Calculated properties

| Crystal | Symmetry | Case | Theory | Remark | Result | measured |
|---|---|---|---|---|---|---|
| Th3Ni | Cmcm | no spin | r2SCAN | - | volume per atom 26.9 Å³ per atom | - |
| Mg2CdP2 | I-42d | (001) surface | r2SCAN | may be polar | γ$_{surf}$ 0.88 J m-2 | - |
| NiPt (111) surface | Fd$\bar{3}$m | - | PET-MAD | - | E$_{ads}$(H$_{2}$O, molecular) (MLIP energies and geometries) -0.65 eV | - |
| Na$_{3}$La$_{2}$(BO$_{3}$)$_{3}$ | Amm2 | - | r2SCAN | - | computed band gap 4.42 eV | - |
| ZrSiS | P4/nmm | - | PBEsol | - | E$_{f}$ -1.34 eV atom⁻¹ | - |
| LaNbO4 | Cmc21 | (010) surface | r2SCAN | - | ionization potential (IP) 6.51 eV | - |
| Fe5Si3 | P63/mcm | - | r2SCAN | - | volume per atom 11.4 Å³ per atom | volume = 11.58 Å³/atom (diffraction) |
| Mg11InSe4S8 | P1 | - | r²SCANh | - | volume per atom 24.1 Å³ per atom | - |
| BaAl2Ge2 | Pnma | (101) surface | r2SCAN | - | γ$_{surf}$ 0.80 J m-2 | - |
| CaNi$_{3}$Zn$_{8}$ (101) surface | I4$_{1}$/amd | slab: large | r2SCAN | - | adsorption energy E$_{ads}$ of C at the r2SCAN level 2.53 eV; adsorption energy E$_{ads}$ of O at the r2SCAN level -1.16 eV; E$_{ads}$(C) − E$_{ads}$(O) (r2SCAN) 3.70 eV | - |
| Rb2LaPd5As2 | Cmcm | - | r2SCAN | - | elastic shear modulus 13 GPa; Young's modulus (Y) 36 GPa | - |
| VC | P4/mmm | - | r2SCAN | - | magnetic moment 0.00 μB/atom | - |
| Pd16Se3 | C222 | - | r2SCAN | the magnetic order is undecided | largest site-resolved magnetic moment 0.31 μ_B; net magnetization 0.10 T; modulus of the electron spin polarization P(E$_{F}$) 47 %; ferromagnetic stabilization energy relative to the lowest competing magnetic order 0.0 meV per magnetic atom | - |
| Cs$_{2}$Ti$_{2}$O$_{5}$ | C2/m | - | r2SCAN | - | bulk elastic modulus 59 GPa | - |
| MgVOsIr (001) surface | P4mm | - | r2SCAN | - | γ$_{surf}$ 1.93 J m-2 | - |
| TaWC2 | R-3m | - | r2SCAN | - | E$_{f}$ -0.20 eV atom⁻¹ | - |
| Ga$_{4}$Si$_{7}$P$_{12}$Te$_{4}$ | P$\bar{4}$3n | - | r²SCAN+rVV10 | - | E$_{f}$ 0.00 eV atom⁻¹ | - |
| SrLa$_{3}$Al$_{4}$O$_{12}$ | P4/mmm | - | r2SCAN | - | volume per atom 10.9 Å³ per atom | - |
| CaMg$_{2}$MoO$_{6}$ | R3 | - | DD-r²SCANH with spin-orbit coupling | - | computed band gap 4.67 eV | - |
| NiPtP$_{4}$ | P2$_{1}$/c | - | HSE06 | - | computed band gap 0.27 eV | - |
| Ta2CSeS | P321 | - | r²SCAN+rVV10 | - | area-normalized exfoliation energy 20.9 meV/Å^2 | - |
| Ca$_{7}$Zn$_{16}$SiSb$_{16}$ | C2/m | - | HSEsol | - | volume per atom 24.4 Å³ per atom | - |
| Cs$_{4}$Bi$_{2}$O$_{5}$ | C2/m | - | HSE06 | - | computed direct gap E$_{g}$^dir 3.71 eV | - |
| TlTaF$_{8}$ (010) surface | P$\bar{1}$ | - | HSE06, as a correction to r²SCAN+rVV10 | the crystal distorts in a learned potential | ionisation energy calculated with HSE06 11.36 eV; electron affinity (EA) from the HSE06 hybrid functional 7.00 eV | - |